When Al2TeSe (R3m, rhombohedral) is calculated with PBE+D3(BJ), the lowest Γ-point phonon frequency excluding acoustic modes (imaginary reported as negative) is 54.41 cm-1. We ran DFT (PBEsol) on VMg4N4 (P-43m, cubic) ((001) in-plane biaxial strain of +1.2%) and found that its net magnetic moment μ is 0.11 μB/atom. We ran DFT (PBEsol) on MoSi2-type CuHf2 (remark: without LO-TO splitting) and found that its maximum zone-center phonon frequency (no LO-TO splitting) is 162 cm-1. We ran DFT (PBEsol) on Al2In3Sb5 (I-4m2, tetragonal) and found that its computed smallest valence-to-conduction band gap at the same k-point is 0.265 eV. When AlMo3 (Fm-3m, cubic) is calculated with DFT (PBEsol) (remark: without LO-TO splitting), the maximum zone-center phonon frequency (no LO-TO splitting) is 330 cm-1. We ran rev-vdW-DF2 on InScGa2O6 (R3, rhombohedral) ((0001) in-plane biaxial strain of -2%) and found that its computed smallest valence-to-conduction band gap at the same k-point is 3.120 eV. When Al4Mn (Im-3m, cubic) is calculated with SevenNet-0 (machine-learned potential), the cell volume per atom is 17.7 A^3/atom. We ran SCAN on CuPbH4 (P4/mmm, tetragonal) and found that its computed bandgap energy is 0.00 eV. When AlGaInP3 (C222, orthorhombic) is calculated with DFT (PBEsol), the computed bandgap energy is 1.42 eV. As measured, ZrTiO4 (alloy, Pbcn) has a band gap of 3.65 eV (diffuse reflectance at room temperature). When zirconium titanate (ZrTiO4) (P21/m, monoclinic) is calculated with DFT-LDA, the computed smallest valence-to-conduction band gap at the same k-point is 2.907 eV. When SnIn5AgCo (P4mm, tetragonal) (under 1.5 GPa) is calculated with DFT (PBEsol), the cell volume per atom is 20.9 A^3/atom. When Ga2MgLiGe2 (P3m1, trigonal) ([0001]–[1-100] shear strain: +2.25%) is calculated with MACE-MPA-0 (machine-learned potential), the E_strain is 0.486 meV/atom and the shear stress σ_s is 0.367 GPa. When VTiC2 (Pmmm, orthorhombic) is calculated with PET-MAD-S 1.6 (machine-learned potential) (remark: without LO-TO splitting), the maximum zone-center phonon frequency (no LO-TO splitting) is 630 cm-1. We ran DFT (PBEsol) on CoMoGe2 (P21) (+1% uniaxial strain along [010]) and found that its average DOS within approximately ±0.2 eV of the Fermi level is 0.864 states/eV per atom, its E_strain is 0.922 meV/atom and its uniaxial stress (tension positive) is 2.183 GPa. We ran DFT (PBEsol) on SiSn (P-3m1, trigonal) and found that its lattice parameter a is 4.150 angstrom, its c lattice constant is 7.089 angstrom, its density is 4.611 g cm⁻³, its mean NN distance is 2.532 angstrom and its shortest Sn–X distance (X any atom) is 2.590 angstrom. We ran AM05 on potarite (PdHg) (P4/mmm) (+4.5% biaxial strain in the (001) plane, other dimensions held) and found that its average DOS within approximately ±0.2 eV of the Fermi level is 0.322 states/eV per atom, its Fermi-surface average of v_F is 8.543 10⁵ m/s, its E_strain is 56.47 meV/atom and its mean in-plane normal stress in the tension-positive convention is 10.55 GPa.